DFT results

We ran HSEsol on HfSn3S3Se5 in P3m1 (+0.5% uniaxial strain along [11-20]) and found that its calculated band-gap energy is 1.05 eV.
When GaInS₂ in #31 (-2.4% uniaxial strain along [010]) is calculated with r2SCAN, the maximum distance from S to its first-shell neighbors is 2.524 angstrom and the average transverse strain is 2.240 %.
We ran PET-OMAD-S (machine-learned potential) on GaLa₄Zn₃ in #166 and found that its V/N is 25.0 Å^3/atom.
When Hg₄SSeTe₂ in #38 is calculated with HSE06, the calculated band-gap energy is 0.00 eV.
When V4C2PS in P-6m2 is calculated with SevenNet-l3i5 (machine-learned potential) (remark: without LO-TO splitting), the maximum zone-center phonon frequency (no LO-TO splitting) is 636 cm⁻¹.
When C₂V₂Zr in #71 (on the lattice of TiV2C2) is calculated with LDA, the electronic density of states near the Fermi level (within about 0.2 eV) is 0.389 states/eV per atom.
We ran r2SCAN+SOC on LaPt₂TiZn in #119 (+2.25% biaxial strain in the (100) plane, other dimensions held) and found that its electronic density of states near the Fermi level (within about 0.2 eV) is 0.993 states/eV per atom.
We ran DD-RSH-CAM on Ag₂CdGeS₄ in #82 (+2.25% biaxial strain in the (001) plane) and found that its calculated minimum vertical band gap is 2.443 eV. As measured, unstrained Ag2CdGeS4 (Pna21) has a band gap of 2.32 eV (UV/vis/NIR diffuse reflectance).
When Be₂Se₃TeZn₂ in #6 (+1% biaxial strain in the (100) plane) is calculated with PBEsol, the frequency of the lowest Γ-point optical mode (negative values denote imaginary frequencies) is 52.08 cm⁻¹, the average high-frequency dielectric constant is 7.128 and the n∞ (orientational average) is 2.670.
We ran MACE-MPA-0 (machine-learned potential) on PSnSr in #11 and found that its highest phonon frequency at q = 0 for the cell used in the calculation is 260.8 cm⁻¹.
When CaCuPtSi₂ in #119 is calculated with LDA, the V/N is 16.1 Å^3/atom.
We ran r2SCAN on Ca2La4In2SO in I4/mmm and found that its V/N is 28.6 Å^3/atom.
We ran PBEsol on CuAuGaBO4 in I-4 and found that its frequency of the lowest Γ-point optical mode (negative values denote imaginary frequencies) is -78.12 cm⁻¹.
When Cd2HgZnTe2SeS in Pmm2 is calculated with r2SCAN, the V/N is 29.3 Å^3/atom.
When AuNb₃ in #223 is calculated with r2SCAN, the lattice constant a is 5.217 angstrom, the theoretical density is 11.12 g/cm^3, the nearest-neighbor distance averaged over all atoms is 2.686 angstrom and the average nearest-neighbor distance around Nb (CN = 14) is 3.032 angstrom. When AuNb3 (Pm-3n) is measured, a = 5.215 Å (diffraction).
We ran r2SCAN+D3(BJ)-ATM on Cl₄F₂GeRb₂ in #139 and found that its frequency of the lowest Γ-point optical mode (negative values denote imaginary frequencies) is -38.71 cm⁻¹, its average high-frequency dielectric constant is 2.483, its n∞ (orientational average) is 1.576 and its birefringence (ne − no) is -0.090.
When AuSSeY in #35 is calculated with PBEsol, the VRH shear modulus G is 29.12 GPa, the modulus of elasticity (Hill average) is 76.40 GPa, the ν (Hill average) is 0.312, the longitudinal acoustic velocity (polycrystalline average) is 3.755 km s⁻¹ and the aggregate shear-wave velocity VS is 1.965 km s⁻¹.
When Ag₃AuSe₂ in #155 (+2% uniaxial strain along [11-20]) is calculated with HSE06, the V/N is 22.7 Å^3/atom. As measured, unstrained Ag3AuSe2 (I4132) has a volume of 20.52 Å³/atom (diffraction).
When LiZnPO4 in I-4 (+1% uniaxial strain along [100]) is calculated with HSE06+BSE, the binding energy of the lowest Q = 0 exciton is 1.265 eV, the energy of the lowest optically active exciton is 5.870 eV and the refractive index at λ = 589 nm from the Bethe–Salpeter equation is 1.695.
When AlB₂InP₂Sb₂ in #25 is calculated with PET-MAD-S 1.6 (machine-learned potential), the highest phonon frequency at q = 0 for the cell used in the calculation is 647.2 cm⁻¹.
We ran MS0 on LaSeTeTl in #160 and found that its V/N is 35.1 Å^3/atom.
We ran HSE06 on GaIr₂Zn in #225 and found that its frequency of the lowest Γ-point optical mode (negative values denote imaginary frequencies) is 151.7 cm⁻¹.
When AgCdZr in #194 is calculated with PET-MAD-S 1.6 (machine-learned potential), the elastic stiffness c44 is 27.26 GPa, the ν (Hill average) is 0.313, the longitudinal acoustic velocity (polycrystalline average) is 4.093 km s⁻¹, the aggregate shear-wave velocity VS is 2.134 km s⁻¹ and the Debye temperature derived from elastic moduli is 262.0 K.
When BaRh3Ga2 in P6/mmm is calculated with LDA, the electronic density of states near the Fermi level (within about 0.2 eV) is 0.430 states/eV per atom.